Computed values

| crystal | symmetry | theory | remark | net moment [μB per atom] | experimental value |
|---|---|---|---|---|---|
| Bi2Ti6P | P-62m | DFT (r2SCAN) | - | 0.00 | - |
| Al4ZnNi2Zr | I4/mmm | DFT (r2SCAN) | - | 0.00 | - |
| B2 TaRu | Pm-3m | DFT (r2SCAN) | - | 0.27 | - |
| Ti4PdCu | Cmmm | DFT (r2SCAN) | - | 0.00 | - |
| ilmenite-type MnGeO3 | - | r2SCAN+U | - | 0.00 | - |
| Mn3C | Pnma | DFT (r2SCAN) | the magnetic order is undecided | 0.67 | - |
| V4Al2O9 | P-3c1 | hybrid DFT (HSE06) | the magnetic order is undecided | 0.00 | - |
| orthorhombic VPO4 | Cmcm | r2SCAN+U | - | 0.00 | - |
| HfV3O9 | Cc | hybrid DFT (HSE06) | the magnetic order is undecided | 0.08 | - |
| trigonal V6C5 | - | DFT (r2SCAN) | - | 0.00 | - |
| Pb3Zr5O | P6_3/mcm | DFT-PBEsol | - | 0.00 | - |
| MoYN3 | C2/c | DFT (r2SCAN) | - | 0.00 | - |
| VTiP | Pnma | r2SCAN+rVV10 | - | 0.00 | - |
| ZrNi2O4 | Fd-3m | r2SCAN+U | - | 0.57 | - |
| SnCoRh2 | I4/mmm | DFT (r2SCAN) | - | 0.69 | saturation moment per atom 0.61 μB |
| InSbSe2 | R-3m | r2SCAN+rVV10 | - | 0.00 | - |
| CoCO3 | R-3c | DFT (r2SCAN) | - | 0.00 | - |
| Co4YB | P6/mmm | DFT (r2SCAN) | the magnetic order is undecided | 0.75 | saturation moment per atom 0.442 μB (CeCo4B type, 4.2 K) |
| Gd2O3 | Ia-3 | DFT (r2SCAN) | the magnetic order is undecided | 0.00 | - |
| Al4CoGd | Cmcm | DFT (r2SCAN) | - | 0.00 | - |
| VLiF3 | R3c | r2SCAN+U | - | 0.60 | - |
| TiV5 | P-1 | DFT-PBEsol | - | 0.00 | - |
| Sr3BaSbAsO | I4mm | DFT (r2SCAN) | - | 0.00 | - |
| NpBi6O12 | R-3 | hybrid DFT (HSE06) | the magnetic order is undecided | 0.05 | - |
| Al2Ca5 | R-3m | DFT (r2SCAN) | - | 0.00 | - |
| Li2SiSe3 | Cmc2_1 | DFT (r2SCAN) | - | 0.00 | - |
| Li3SbSe4 | I-42m | DFT (r2SCAN) | - | 0.00 | - |
| Sn3SbTe2 | Pnma | r2SCAN+rVV10 | - | 0.00 | - |
| LiCr2P3O12 | Cc | hybrid DFT (HSE06) | - | 0.22 | - |
| SrOHF | Pmn2_1 | DFT (r2SCAN) | - | 0.00 | - |
| CaCo4Te4O12Cl2 | C2/c | HSE06+D3 | the magnetic order is undecided | 0.00 | - |
| Mo2Ti3Si3 | Amm2 | DFT (r2SCAN) | the magnetic order is undecided | 0.05 | - |